1. silver aluminum oxide AgAlO<sub>2</sub> in P31m, trigonal: DFT-r2SCAN shear modulus 33 GPa, Young's modulus 86 GPa
2. BaCoRuO5 in P42/mmc: DFT-r2SCAN shear modulus 39 GPa, Young's modulus 104 GPa
3. Ba1 Hf1 La3 O12 Sc1 Y2 in P-1, triclinic: DFT-r2SCAN shear modulus 74 GPa, Young's modulus 190 GPa
4. magnesium molybdenum chromium carbide Mg<sub>2</sub>MoCr<sub>3</sub>C<sub>2</sub> in P6<sub>3</sub>/mmc, hexagonal: DFT-r2SCAN shear modulus 81 GPa, Young's modulus 191 GPa
5. nickel aluminum silicide Ni<sub>2</sub>Al<sub>2</sub>Si in P3m1, trigonal: DFT-r2SCAN shear modulus 104 GPa, Young's modulus 256 GPa
6. CuMn2InO4 in P-3m1: r2SCAN+U shear modulus 30 GPa, Young's modulus 83 GPa
7. VPdAu in Pmmn: DFT-r2SCAN shear modulus 59 GPa, Young's modulus 158 GPa
8. lithium iron oxide Li<sub>3</sub>Fe<sub>2</sub>O<sub>5</sub> in Cc, monoclinic: r2SCAN+U shear modulus 83 GPa, Young's modulus 200 GPa
9. ruthenium oxide RuO<sub>2</sub> in P4<sub>2</sub>/mnm, tetragonal, no spin: DFT-r2SCAN shear modulus 106 GPa, Young's modulus 283 GPa
10. Ge1 H3 N2 Na1 O3 Rb4 in P-1, triclinic: DFT-r2SCAN shear modulus 10 GPa, Young's modulus 27 GPa
11. Fe<sub>12</sub>O<sub>15</sub>(OH)<sub>6</sub>·H<sub>2</sub>O in C2, monoclinic: r2SCAN+U+rVV10 shear modulus 34 GPa, Young's modulus 90 GPa
12. Re1 S1 Se1 in P-1, triclinic: r2SCAN+rVV10 shear modulus 35 GPa, Young's modulus 87 GPa
13. chromium boride CrB<sub>2</sub> in P6<sub>3</sub>/mmc, hexagonal: DFT-r2SCAN shear modulus 251.2 GPa, Young's modulus 583 GPa; vs experiment: CrB2 (P6/mmm): shear modulus 175 GPa (single crystal, 300 K, rectangular parallelepiped resonance), Young's modulus 540 GPa
14. cesium mercury phosphide Cs<sub>2</sub>HgP in R-3m, rhombohedral: r2SCAN+rVV10 shear modulus 8 GPa, Young's modulus 20 GPa
15. manganese aluminum germanide MnAlGe<sub>2</sub> in Cmcm, orthorhombic: DFT-r2SCAN shear modulus 56 GPa, Young's modulus 135 GPa
16. As2 Se2 Te1 in R-3m, rhombohedral: r2SCAN+D4 shear modulus 19 GPa, Young's modulus 48 GPa
17. hafnium tungsten oxide HfWO<sub>4</sub> in P2<sub>1</sub>, monoclinic: r2SCAN+U shear modulus 101 GPa, Young's modulus 267 GPa
18. Pb3Yb2SnTe6 in P3m1: r2SCAN+rVV10 shear modulus 26 GPa, Young's modulus 66 GPa
19. CaSnO3 in R-3: DFT-r2SCAN shear modulus 61 GPa, Young's modulus 160 GPa; vs experiment: CaSnO3 (Pnma): shear modulus 89.3 GPa (powder, ultrasonic interferometry)
20. LiSr3MoO6 in C2/c: DFT-r2SCAN shear modulus 39 GPa, Young's modulus 103 GPa
21. titanium vanadium nitride Ti<sub>3</sub>V<sub>2</sub>N<sub>5</sub> in P6<sub>3</sub>/mmc, hexagonal: DFT-r2SCAN shear modulus 197 GPa, Young's modulus 480 GPa
22. intermetallic CaMn<sub>2</sub>Au<sub>4</sub> in I4/mmm, tetragonal: DFT-r2SCAN shear modulus 33 GPa, Young's modulus 90 GPa
23. aluminum tungsten oxide Al<sub>2</sub>WO<sub>6</sub> in P4<sub>2</sub>/mnm, tetragonal: r2SCAN+U shear modulus 146 GPa, Young's modulus 364 GPa
24. TiTaCo6 in Fm-3m: DFT-PBEsol shear modulus 138 GPa, Young's modulus 352 GPa